Computed values

With DFT (PBE), we obtain for Al3ScN4 (P-43m, no. 215) a density of 3.252 g/cm³, a mean distance to the nearest neighbour of 1.946 Å, a lattice constant a of 4.529 Å and a mean distance from the Al site to its 4 nearest neighbours of 1.930 Å.
Calculations on Cu2NiAl (Fm-3m, no. 225) with DFT (PBEsol) yield a density of states within about 0.2 eV of the Fermi level of 0.407 states/eV per atom and a mean Fermi velocity of 7.978 10⁵ m/s.
Calculations on La2LuAlO6 (P4/mmm, no. 123) (cell parameters taken from La2ScAlO6) with DFT (PBE) yield a calculated band gap of 1.1 eV.
With DFT (PBEsol), we obtain for SrCaSn2O6 (Fm-3m, no. 225) a volume of 13 Å³ per atom.
Calculations on SnGe2SiO8 (Pmmm) with DFT (r2SCAN) yield a volume of 10 Å³ per atom.
In the lab, unstrained SiC (6H, P63mc) shows a hole mass of 1 m_e (single overall value). With DFT (PBE), we obtain for 8H-SiC ((0001) plane strained biaxially by -1.5%) a hole mass (harmonic mean over directions) of 0.724 m_e, an energy relative to the unstrained cell of 9.626 meV/atom and a mean in-plane stress, positive in tension of -9.232 GPa.
In the lab, SiBr4 (P21/c) at ambient pressure shows a volume of 33.91 Å³/atom (147 K, diffraction). Calculations on beta-SiBr4 (pressure: 1 GPa) with rev-vdW-DF2 yield a volume of 30 Å³ per atom.
Calculations on Ba2Mn2As2O (P63/mmc) with DFT (r2SCAN) (remark: not the ground state) yield a net magnetic moment of 1.4 μB per atom.
With DFT (PBE), we obtain for Li2TaNbSe6 (R3, no. 146) (remark: doubtful: it includes the strain energy of another functional's geometry) a formation energy of -0.8 eV per atom.
With DFT-LDA, we obtain for HfSeTe (P3m1) (at 2 GPa) a density of states at the Fermi level of 0.283 states/eV per atom and a mean Fermi velocity of 4.447 10⁵ m/s.
With PBE+D3(BJ), we obtain for WTaS2Se2 (P-6m2, no. 187) a volume of 19 Å³ per atom.
Calculations on RbSrLaTeO6 (F-43m) (at 6 GPa) with DFT (PBE) yield a volume of 15 Å³ per atom.
Calculations on CsPbBr2I (P4/mmm, no. 123) (+0.8% strain applied along the [110] axis) with DFT (PBEsol) yield a lowest optical phonon at the zone centre (negative if imaginary) of -29.47 cm⁻¹.
With optB88-vdW, we obtain for ZrPtS2Se2 (P2/m, no. 10) a mean electron effective mass of 0.41 electron masses.
Calculations on Cs2TaNbS6 (Fm-3m, no. 225) with PET-OMAD-S (machine-learned potential) yield a volume of 23 Å³ per atom.
With DFT (PBE), we obtain for GaTaCGe (P3m1, no. 156) (cell parameters taken from GaVCGe) a density of states within about 0.2 eV of the Fermi level of 0.385 states/eV per atom.
With DFT (PBE), we obtain for Zr2Nb4C3N3 (P3m1) (-1.2% biaxial strain in the (10-10) plane) a volume of 11 Å³ per atom.
With HSE06@PBE, we obtain for MgZn2Se3 (Imm2, no. 44) (+1.5% strain applied along the [001] axis) a calculated band gap of 2.6 eV.
Calculations on cubic CsSnI3 (Pm-3m, no. 221) with DFT (PBE) yield a bulk modulus of 15 GPa.
In the lab, CdS (P63mc) shows a volume of 25.12 Å³/atom (diffraction). With Stillinger-Weber (force field), we obtain for wurtzite CdS (P63mc) a volume of 25 Å³ per atom.
With PBE+rVV10L, we obtain for Sr2RuNbO6 (P4/mmm, no. 123) (remark: doubtful) a spin polarisation near the Fermi level of -43.56 %.
Calculations on HfZr3O8 (Pmmm, no. 47) with hybrid DFT (HSE06) yield a calculated band gap of 5.0 eV.
With PET-OMAD-S (machine-learned potential), we obtain for Nb2MoGe2Si4 (Cm) (remark: without LO-TO splitting) a highest zone-center phonon frequency of 347 cm⁻¹.
With PET-OMAD-S (machine-learned potential), we obtain for NiAl7 (I4/mmm, no. 139) ((001) plane strained biaxially by +3.6%) (remark: without LO-TO splitting) a highest zone-center phonon frequency of 344 cm⁻¹.